{"formula": "Cd3Se3TeZn", "sg": "R3m", "xc": "HSE06", "calculated bandgap energy [eV]": 1.41}
{"formula": "Co2Si2Th", "sg": "I4/mmm", "case": "(100)-oriented surface, film thickness 4.0 Å", "xc": "rVV10", "calculated bandgap energy [eV]": 0.00}
{"formula": "Mg2S3SeZn2", "sg": "P3m1", "xc": "LDA", "calculated bandgap energy [eV]": 1.67}
{"formula": "CuPdSn8", "sg": "C222", "xc": "PBE", "calculated bandgap energy [eV]": 0.00}
{"formula": "Nb3CN2", "sg": "Amm2", "xc": "PBE", "calculated bandgap energy [eV]": 0.00}
{"formula": "SSe3W2", "sg": "Pmn21", "case": "two-dimensional crystal, 2 layers thick", "xc": "r²SCAN+D3(BJ)", "calculated bandgap energy [eV]": 1.35}
{"formula": "LaOS", "sg": "Cmce", "case": "(110)-oriented surface, film thickness 8.0 Å", "lab value": "bulk LaOS (Cmce): band gap 2.56 eV (powder, diffuse reflectance)", "xc": "PBEsol", "calculated bandgap energy [eV]": 1.90}
{"formula": "monoclinic indium(II) selenide", "case": "two-dimensional crystal, 2 layers thick", "lab value": "InSe (layered, R3m): band gap 1.25 eV (few layers, 300 K, photocurrent spectroscopy)", "xc": "PBE+D3", "calculated bandgap energy [eV]": 1.49}